Computed values

- cubic Laves phase Zn2Zr: optB88-vdW volume 16.4 Å³/atom [lab value: volume = 16.86 Å³/atom (diffraction)]
- elpasolite (dipotassium sodium hexafluoroaluminate), under biaxial strain of -1% in the (111) plane: PBEsol lattice constant a 8.088 Å, density 3.041 g/cm³, mean distance to the nearest neighbour 2.064 Å, shortest distance from Na to its first shell of neighbours 2.227 Å, longest distance from Na to its first shell of neighbours 2.227 Å, strain normal to the (111) plane 0.760 % [lab value: unstrained K2NaAlF6 (cubic elpasolite, Fm-3m): a = 8.122 Å; unstrained K2NaAlF6 (elpasolite, Fm-3m): density = 3.002 g/cm³ (calculated from X-ray cell)]
- CoIr [P-3m1]: PBEsol density 16.59 g/cm³, mean distance to the nearest neighbour 2.518 Å, lattice constant a 2.647 Å, lattice constant c 16.57 Å, mean distance from the Co site to its 12 nearest neighbours 2.559 Å
- platinum disulfide [Pa-3]: optB88-vdW volume 17.3 Å³/atom [lab value: PtS2 (P-3m1): volume = 18.26 Å³/atom (diffraction)]
- Cd3HgSe4 [Pm]: PBE volume 30.1 Å³/atom
- Zr2CaBaO6 [Imm2], -1.5% uniaxial deformation along [100]: PBEsol calculated smallest direct gap 3.628 eV
- ferrous chloride [R-3m]: LDA (remark: without LO-TO splitting) highest zone-center phonon 299 cm-1
- VNb2TaN4 [R3m]: PET-OMat-S (machine-learned potential) (remark: without LO-TO splitting) highest zone-center phonon 577 cm-1